DFT results

In experiments on CoF2 (P42/mnm), the shear modulus is 39.2 GPa (single crystal, Voigt-Reuss-Hill average of measured single-crystal constants) and the density is 4.46 g/cm³ (298 K). In experiments on CoF2 (rutile, P42/mnm), the Poisson's ratio is 0.347 (298 K, Hill average from single-crystal elastic constants, ultrasonic pulse) and the bulk modulus is 110.41 GPa (298 K, adiabatic, Hill average from single-crystal elastic constants, ultrasonic pulse). With r2SCAN+U, we obtain for PdF2-type cobalt(II) fluoride a shear modulus of 50.7 GPa, a Young's modulus of 134 GPa, a Poisson ratio of 0.33, a density of 4.99 g/cm³, a hydrostatic bulk modulus of 128 GPa and a universal anisotropy index of 0.00.